{"formula": "ordered AlP0.6As0.4", "sg": "R3m", "xc": "DFT (PBE)", "lattice constant a [Å]": 3.955, "lattice constant c [Å]": 48.47, "density [g/cm³]": 2.865, "mean distance to the nearest neighbour [Å]": 2.407}
{"formula": "AlBNAs", "sg": "R3m", "case": "-2.25% biaxial strain in the (0001) plane", "xc": "CHGNet 0.3.0 (machine-learned potential)", "volume [Å³/atom]": 12.8}
{"formula": "Al2GaB2N5", "sg": "R3m", "xc": "PET-OMat-S (machine-learned potential)", "shear modulus (Hill average) [GPa]": 110.0, "Young's modulus (Hill average) [GPa]": 283.5, "elastic constant C11 [GPa]": 335.9, "elastic constant C12 [GPa]": 187.2, "elastic constant C13 [GPa]": 97.15, "elastic constant C33 [GPa]": 591.8}
{"formula": "B3As2Sb", "sg": "P3m1", "xc": "HSE06@PBE", "computed band gap [eV]": 1.29}
{"formula": "Ti", "sg": "Fm-3m", "xc": "spline MEAM (force field)", "bulk modulus [GPa]": 99, "expt.": "Ti (P63/mmc): bulk modulus = 105.1 GPa (isothermal)"}
{"formula": "Al4AsN3", "sg": "P-43m", "xc": "DFT (r2SCAN)", "computed band gap [eV]": 0.00}
{"formula": "MoReS3Se", "sg": "P3m1", "case": "+1.2% biaxial strain in the (0001) plane", "xc": "PBE+D3(BJ)", "strain normal to the (0001) plane [%]": -0.741}
{"formula": "Y2GeSiO7", "sg": "Cm", "case": "under uniaxial strain of +1.5% in the [001] direction", "xc": "HSE06@PBE", "computed band gap [eV]": 6.17}
{"formula": "gallium antimonide", "sg": "I-4m2", "case": "uniaxial strain ∥ [110]: -2.25%, transverse dimensions constant", "xc": "RPBE", "remark": "without LO-TO splitting", "top optical phonon [cm-1]": 133, "expt.": "unstrained GaSb (zinc blende, F-43m): highest zone-centre phonon = 225.6 cm⁻¹ (Raman scattering)"}
{"formula": "SnSi2", "sg": "I4/mmm", "xc": "PET-OMAD-S (machine-learned potential)", "energy relative to the P-3m1 structure [meV/atom]": 143.4}
{"formula": "ordered InP0.25As0.5Sb0.25", "sg": "Amm2", "xc": "DFT (r2SCAN)", "volume [Å³/atom]": 29.5}
{"formula": "intermetallic CdCu5", "sg": "P6/mmm", "xc": "DFT (PBEsol)", "volume [Å³/atom]": 13.6}
{"formula": "Hf2SnSiO8", "sg": "P-1", "case": "+1% biaxial strain in the (010) plane, other dimensions held", "xc": "HSE06@PBE", "computed smallest direct gap [eV]": 4.666}
{"formula": "intermetallic SrMg2", "sg": "I4/mmm", "xc": "DFT (PBE)", "density [g/cm³]": 2.362, "mean distance to the nearest neighbour [Å]": 3.312, "lattice constant a [Å]": 3.928, "lattice constant c [Å]": 12.41, "shortest distance from Mg to another atom [Å]": 3.144}
{"formula": "ordered TaW0.5Mo0.5S4", "sg": "Cm", "case": "+1.6% biaxial strain parallel to (001)", "xc": "r2SCAN+D3(BJ)", "density of states within about 0.4 eV of the Fermi level [states/eV per atom]": 0.369, "energy relative to the unstrained cell [meV/atom]": 3.799, "mean in-plane stress, positive in tension [GPa]": 1.970}
{"formula": "ordered MoS1.5Te0.5", "sg": "P3m1", "case": "-4.5% (0001) biaxial strain, out-of-plane dimension fixed", "xc": "HSE06@PBE", "computed smallest direct gap [eV]": 1.506}
{"formula": "ordered Hf0.5Zr0.5S2", "sg": "Pc", "case": "keeping the HfTiS4 lattice", "xc": "DFT (PBE)", "computed band gap [eV]": 0.63}
{"formula": "BiSb3SeTe5", "sg": "Cm", "case": "+0.8% biaxial strain in the (010) plane", "xc": "SevenNet-0+D3(BJ) (machine-learned potential)", "volume [Å³/atom]": 31.3}
{"formula": "vanadium tin platinum sulfide (VSn2PtS8)", "case": "atomically thin sheet, both in-plane lattice constants changed by +1.6%", "xc": "DFT (LDA)", "mean distance to the nearest neighbour [Å]": 2.379, "height between the outermost atoms [Å]": 2.887, "shortest distance from Pt to its first shell of neighbours [Å]": 2.354, "longest distance from Pt to its first shell of neighbours [Å]": 2.376}
{"formula": "hafnium zirconium sulfide (Hf2ZrS6)", "case": "atomically thin sheet, both in-plane lattice constants changed by -0.75%", "xc": "DFT (PBE)", "hole mass (harmonic mean over directions) [m_e]": 0.254}
{"formula": "WMoS4", "sg": "P-6m2", "xc": "PBE+D3(BJ)", "volume [Å³/atom]": 17.4}
{"formula": "ordered GeS0.5Se0.5", "case": "atomically thin sheet, both in-plane lattice constants changed by +2.4%", "xc": "DFT (PBEsol)", "energy relative to the unstrained cell [meV/atom]": 8.214, "mean in-plane stress, positive in tension [N/m]": 1.384}
{"formula": "wurtzite aluminium phosphide", "xc": "MACE-MPA-0 (machine-learned potential)", "volume [Å³/atom]": 20.8}
{"formula": "PtKS6I", "sg": "P312", "xc": "PET-OMat-S (machine-learned potential)", "volume [Å³/atom]": 28.5}